As measured, InSb2Se4Br (C2/m) has a band gap of 1.35 eV (UV-vis diffuse reflectance). r²SCAN+D3 predicts that InSb₂Se₄Br (C2/m) has a calculated lowest direct bandgap of 1.38 eV.
DFT-HSE06 predicts that antifluorite Mg₂Pb (structure relaxed at the r²SCAN level) has a calculated lowest direct bandgap of 0.65 eV.